DFT results

We ran PBEsol on TaCo4Al5 (1 0 1) (P4/mmm, No. 123) (thickness t = 5.6 Å) and found that its work function is 4.2 eV.

We ran SG4 on Li at the Ga position (Li_Ga) (5-fold site) in SrPtGa3 (C2/c, No. 15) (substituted fraction x = 1/18) (remark: doubtful: it includes the strain energy of another functional's geometry) and found that its substitution energy is 0.8 eV.

We ran vdW-DF-C09 on InAlP2 (Cm, No. 8) (remark: doubtful: it includes the strain energy of another functional's geometry) and found that its energy of formation is -0.4 eV per atom.

When α-cristobalite GeO2 (1 0 0) (P4_12_12, No. 92) (thickness t = 5.0 Å) is calculated with HSE06, the calculated band gap is 5.5 eV. When bulk GeO2 (rutile, P42/mnm) is measured, the band gap is 4.6 eV (single crystal, spectroscopic ellipsometry).

We ran HSE06 on a (100)-cut slab of SrAuBi2 (film thickness ~7 Å, plane indexed on the ordered lattice, Ba replacing the outermost Sr atoms) (remark: doubtful) and found that its density of states within about 0.2 eV of the Fermi level is 0.529 states/eV per atom.

We ran HSE06 on Bi at the P position (Bi_P) in chalcopyrite CdSnP2 (I-42d, No. 122) (substituted fraction x = 1/16) and found that its substitution energy is 0.9 eV.

When Sn6SiO8 (I-4m2, No. 119) is calculated with mBJ, the calculated widest gap near the Fermi level is 2.065 eV and the calculated gap between filled and empty levels is 2.065 eV.

When NiTi2O5 (Cmcm, No. 63) is calculated with rigid-ion Morse (force field) (remark: doubtful: it relaxed to a cell whose proportions differ from the given one's by over 8%), the lowest optical phonon at the zone centre (negative if imaginary) is 96.06 cm⁻¹.

When BaZnSe2 (0 0 1) (Pnma, No. 62) (thickness t = 22.8 Å) is calculated with vdW-DF3-opt1 (remark: doubtful: it includes the strain energy of another functional's geometry), the surface energy is 0.6 J/m².

We ran LDA on NbW3S7Se (P3m1, No. 156) and found that its density of states within about 0.4 eV of the Fermi level is 0.206 states/eV per atom.

When a nanosheet of HgBr2 (P-3m1, No. 164) (3 ML) is calculated with r2SCAN+rVV10, the ionization potential is 7.3 eV.

We ran r2SCAN on VW3B8 (P6/mmm, No. 191) and found that its energy of formation is -0.2 eV per atom.

We ran PBEsol+SOC on Mg at the Ge position (Mg_Ge) in half-Heusler TiPtGe (F-43m, No. 216) (substituted fraction x = 1/8) (remark: doubtful: the moment doesn't fit the electron count, so bands are partly filled on this k-mesh) and found that its net spin moment of the cell is 1.654 μB, its largest spin moment on one atom is 0.401 μB and its largest orbital moment on one atom, in size is 0.070 μB.

We ran HISS on Hf4ZrC5 (1 1 0) (I4/m, No. 87) (thickness t = 15.5 Å) and found that its calculated band gap is 0.0 eV.

When Ta3Nb3Pt2 (R32, No. 155) is calculated with PBEsol, the reflectance at 589 nm is 63.74 %, the refractive index at 589 nm is 4.169, the extinction coefficient at 589 nm is 4.391, the refractive index at 193 nm is 1.951 and the extinction coefficient at 193 nm is 2.770.

We ran PBEsol+D3(BJ) on a nanosheet of InSiTeS2 and found that its ionization potential is 5.9 eV.